Calculated properties

Formula & Symmetry & Method & Result & measured \\
\hline
Zn₂HgCdS₄ & P3m1 & PBEsol & formation energy per atom -0.57 eV per atom & - \\
alpha-CsCl & Pm-3m & PBEsol & V/N 33.6 Å³ per atom & volume 35.04 Å³/atom (diffraction) \\